Simulation summary

Cs2AgSbCl6 double perovskite in Fm-3m, +3.6% biaxial strain in the (111) plane; DFT (r2SCAN); lattice constant a 10.83 Å; density 3.719 g/cm³; mean distance to the nearest neighbour 2.888 Å; shortest distance from Ag to its first shell of neighbours 2.747 Å; longest distance from Ag to its first shell of neighbours 2.747 Å; strain normal to the (111) plane -3.661 % [measured: unstrained Cs2AgSbCl6 (Fm-3m): a = 10.664 Å (single crystal, 213 K, single-crystal X-ray diffraction)]